DFT results

Compound, Symmetry, System, observed, Theory, Formation energy [eV per atom]
YCmH3, "Fd-3m, #227", -, -, r2SCAN, -0.6
potassium hexaiodoplatinate (K2PtI6), "P4/mnc, #128", -, -, r²SCAN+rVV10, -0.9
Y7Pt3, "P6_3mc, #186", -, -, PBE, -0.8
antimony selenoiodide (SbSeI), "Pnma, #62", -, "formation enthalpy = -77.31 kJ/mol (powder, 298 K, electromotive force)", r²SCAN+D4, -0.4
HfMn3Rh4, Cmmm, -, -, r2SCAN, -0.7
FeMo2O4, "I4_1/amd, #141", -, -, r²SCAN+U, -1.8
Y6NiCl10, "P-1, #2", -, -, r²SCAN+rVV10, -2.2
TaPt2, "I4/mmm, #139", -, -, r2SCAN, -0.8
Cs2Ag3Se2Cl, "R-3m, #166", -, -, PBE, -0.8
Ba2Fe2OS2F2, "I4/mmm, #139", -, -, r2SCAN, -2.4
Ti3SiC2, P63/mmc, -, -, PBE, -0.8
technetium tetrachloride (TcCl4), "I4/mmm, #139", -, -, r²SCAN+rVV10, -0.8
NaRhF6, "R-3, #148", -, -, r2SCAN, -2.0
CoGaS3, "Cmc2_1, #36", -, -, r²SCAN+rVV10, -0.5
Cs2Cu3ZrF12, "P2_1/m, #11", -, -, r2SCAN, -2.8
Li2Si2O5, Aem2, -, "Li2Si2O5 (phase not stated): formation enthalpy = -2560.9 kJ/mol (single crystal, 298.15 K, solution calorimetry)", r2SCAN, -2.8
ZrFe4P2, "P4_2/mnm, #136", nonmagnetic calculation, -, r2SCAN, -0.4
tin monoxide (SnO), "P2_13, #198", -, "SnO (P4/nmm): formation enthalpy = -68.4 kcal/mol (single crystal, 298 K)", PBE, -1.2
Li4Ga3H12(BH4), "P2, #3", -, -, r2SCAN, -0.2
B20 osmium monosilicide, -, -, formation enthalpy = -65.2 kJ/mol (298 K), PBE, -0.3
KBiFe2O5, "P3, #143", -, -, r²SCAN+U, -1.6
KNiP3O9, "R3, #146", -, -, PBE, -2.0
Sr3CaTiO6, I4mm, -, -, r2SCAN, -3.2
TaNiP2, "Pnma, #62", -, -, r2SCAN, -0.8